Q: What does HSE06@PBE give for lithium tantalum niobium oxide (Li2TaNbO6) [R3] (under biaxial strain of +1.5% in the (11-20) plane, other dimensions fixed)?
A: The calculated Eg is 5.37 eV.

Q: What does DFT (PBE) give for an isolated sheet of hafnium disulphide?
A: The lowest zone-centre optic mode frequency (negative when imaginary) is 142.1 1/cm.

Q: What does DFT (r2SCAN) give for GeHf2O6 [C222]?
A: The CBM effective mass is 0.62 m0.

Task: estimate the PBE+U result for K2Fe2ZnO4 [C2/c].
Answer: V/N 15.7 A^3/atom

Task: estimate the HSE06@PBE result for magnesium cadmium zinc oxide (MgCdZn4O6) [P3m1].
Answer: calculated Eg 1.74 eV

Task: estimate the DFT (PBE) result for bcc tantalum metal.
Answer: V/N 18.3 A^3/atom
When it is measured, the volume is 18.06 Å³/atom (diffraction).

Q: What does GFN1-xTB (tight binding) give for fluorite ruthenium oxide?
A: The V/N is 10.0 A^3/atom.
As measured, RuO2 (P42/mnm) has a volume of 10.45 Å³/atom (diffraction).

Task: estimate the DFT (PBEsol) result for NiSi [Pmmn] (at 8 GPa).
Answer: lowest zone-centre optic mode frequency (negative when imaginary) 205.1 1/cm

Task: estimate the DFT (PBEsol) result for R8 elemental silicon [R-3].
Answer: G_Hill 60.59 GPa, Young's modulus E in the Hill approximation 147.1 GPa, second-order elastic constant C11 178.1 GPa, second-order elastic constant C12 48.30 GPa, second-order elastic constant C13 44.41 GPa and second-order elastic constant C33 144.0 GPa
Measurements on Si (Fd-3m) find a shear modulus of 66.6 GPa (isotropic aggregate from single-crystal elastic constants) and a Young's modulus of 161 GPa (polycrystal).

Task: estimate the PET-OMat-S (machine-learned potential) result for GeNi2Pd2Si3 [Pm] (remark: without LO-TO splitting).
Answer: maximum zone-center phonon frequency (no LO-TO splitting) 370 1/cm

Task: estimate the HSE06@PBE result for barium strontium fluoride (BaSrF4) [Pmn21] (+3.6% [010]/[100] shear strain).
Answer: calculated Eg 8.90 eV

Q: What does r²SCAN+D3(BJ) give for 2H-SSeW ((0001) plane strained biaxially by -1%)?
A: The lowest zone-centre optic mode frequency (negative when imaginary) is 24.73 1/cm.

Q: What does HSE06@PBE give for Ba2BiTaO6 [I4/m]?
A: The calculated direct gap Eg,dir is 3.810 eV.
When Ba2BiTaO6 (R-3) is measured, the band gap is 3.2 eV (film, 40 nm, optical absorption).

Task: estimate the DFT (r2SCAN) result for hafnium zirconium nitride (Hf4ZrN5) [I4/mmm] ((001) plane strained biaxially by -2%).
Answer: V/N 11.2 A^3/atom

Q: What does DFT (PBE) give for zinc(II) oxide [P42/mnm] (uniaxial strain ε = +1% along [001]) (remark: doubtful)?
A: The average high-frequency dielectric constant is 5.226 and the isotropically averaged refractive index n(λ → ∞) is 2.286.
When unstrained ZnO (P63mc) is measured, the electronic permittivity is 3.73. When unstrained ZnO (phase not stated) is measured, the refractive index is 1.99 (at 589 nm, single value).

Q: What does DFT (PBEsol) give for AlAsGa5N5 [Cm]?
A: The ΔHf is -0.60 eV/atom.

Q: What does HSE06@PBE give for AlN2OTa [C2/m]?
A: The calculated direct gap Eg,dir is 2.839 eV.

Task: estimate the optB88-vdW result for C2NbSi [P3m1] (25% unlike-species pairs, P3m1 ordering) (remark: doubtful: it includes the strain energy of another functional's geometry).
Answer: energy difference ΔE with respect to the P63mc ordered configuration -87.61 meV per atom

Task: estimate the BLYP result for orthorhombic tungsten diphosphide (+3.38% [100]/[010] shear strain).
Answer: calculated Eg 0.00 eV
In experiments on unstrained WP2 (Cmc21), the band gap is 0 eV (a metal, no gap).

Task: estimate the PET-MAD-S 1.6 (machine-learned potential) result for α-NaS [P-62m].
Answer: ΔHf -1.03 eV/atom
Measurements on it find a formation enthalpy of -397 kJ/mol for Na2S2 (298 K).

Task: estimate the EAM (force field) result for Fe3Au [Pm-3m].
Answer: G_Hill 40.82 GPa, Young's modulus E in the Hill approximation 111.0 GPa, second-order elastic constant C11 156.1 GPa, second-order elastic constant C12 118.5 GPa, second-order elastic constant C44 68.08 GPa and ν_VRH 0.359

Task: estimate the DFT (LDA) result for the Mg-In compound Mg5In [P-62m] (uniaxial strain ε = +1.5% along [0001]).
Answer: DOS near EF (about ±0.2 eV) 0.434 states/eV per atom, strain energy Es 0.785 meV per atom and σ (uniaxial, tension positive) 0.569 GPa

Task: estimate the PBE0 result for Na2HgGeO4 [Pmm2].
Answer: calculated direct gap Eg,dir 1.690 eV

Task: estimate the HSE06@PBE result for AlB2GaN4 [Cm] (under biaxial strain of -3% in the (100) plane, other dimensions fixed).
Answer: calculated Eg 5.55 eV

Task: estimate the DFT (PBEsol) result for B1 germanium carbide.
Answer: V/N 10.3 A^3/atom

Task: estimate the DFT (PBE) result for the Er-Fe-Sn compound ErFe4Sn12 [Im-3].
Answer: unit cell dimension a 9.320 Å

Task: estimate the DFT (PBE) result for magnesium silicon nitride [P3m1].
Answer: V/N 11.1 A^3/atom

Q: What does DFT (PBEsol) give for AlAs4Ga5P2 [R3] (at 4 gigapascals)?
A: The CBM effective mass is 0.14 m0.

Task: estimate the PET-MAD-S 1.6 (machine-learned potential) result for the Ag-Cu-In compound Ag2CuIn [Pmm2].
Answer: lowest zone-centre optic mode frequency (negative when imaginary) 63.75 1/cm

Task: estimate the PBE+U result for chromium silver oxide (Cr8AgO13) [R-3].
Answer: maximum local spin moment 2.920 μB

Q: What does GFN1-xTB (tight binding) give for Al5B2P7 [Imm2]?
A: The lowest zone-centre optic mode frequency (negative when imaginary) is 79.61 1/cm.

Q: What does DFT (PBEsol) give for hafnium titanium nitride (HfTi4N5) [R-3m] ((0001) plane strained biaxially by -2%)?
A: The DOS near EF (about ±0.2 eV) is 0.408 states/eV per atom, the strain energy Es is 13.31 meV per atom and the ⟨σ∥⟩ (tension positive) is -11.07 GPa.